Computed values

r2SCAN+rVV10 run on intermetallic SrMg6In4 [P-6m2] finished: energy of formation = -0.23 eV/atom
PBEsol run on Hf4InN [P2/m] finished: energy of formation = -0.72 eV/atom
PBE0 run on K8Li8Pb7SiF48 [P312] finished: energy of formation = -2.60 eV/atom
r2SCAN run on intermetallic HoPdIn [P-62m] finished: energy of formation = -0.92 eV/atom
r2SCAN run on stillwellite-(Ce) (CeSiBO5) finished: energy of formation = -3.21 eV/atom
r2SCAN+rVV10 run on HgCd2SeS2 [Cmc2_1] finished: energy of formation = -0.58 eV/atom
r2SCAN run on calcium silicide (Ca2Si) [Fm-3m] finished: energy of formation = -0.55 eV/atom; vs experimental value: Ca2Si (Pnma): formation enthalpy = -168 kJ/mol (powder, 298 K, Knudsen effusion mass spectrometry and microbalance)
r2SCAN run on Sc3GaO6 [Ia-3] finished: energy of formation = -3.38 eV/atom
HSEsol run on cesium potassium copper selenide (Cs16KCu15Se16) [C2/m] finished: energy of formation = -0.82 eV/atom
HSE06 run on barium zirconium oxide (BaZrO3) [I4/mcm] finished: energy of formation = -3.42 eV/atom; vs experimental value: BaZrO3 (Pm-3m): formation enthalpy = -423.2 kcal/mol (298 K)
r2SCAN+rVV10 run on Cs2TeSe4 [C2/m] finished: energy of formation = -0.78 eV/atom
r2SCAN run on Cd16TcSi15N32 [P1] finished: energy of formation = -0.65 eV/atom
r2SCAN run on Ba16MoGe16Si15 [R3] finished: energy of formation = -0.45 eV/atom
r2SCAN+rVV10 run on uranium palladium antimonide (UPdSb2) [P4/nmm] finished: energy of formation = -0.62 eV/atom
r2SCAN run on copper titanium oxide (Cu3TiO6) [C2/m] finished: energy of formation = -1.38 eV/atom
r2SCAN run on intermetallic Ni2Pd13 [P-1] finished: energy of formation = 0.00 eV/atom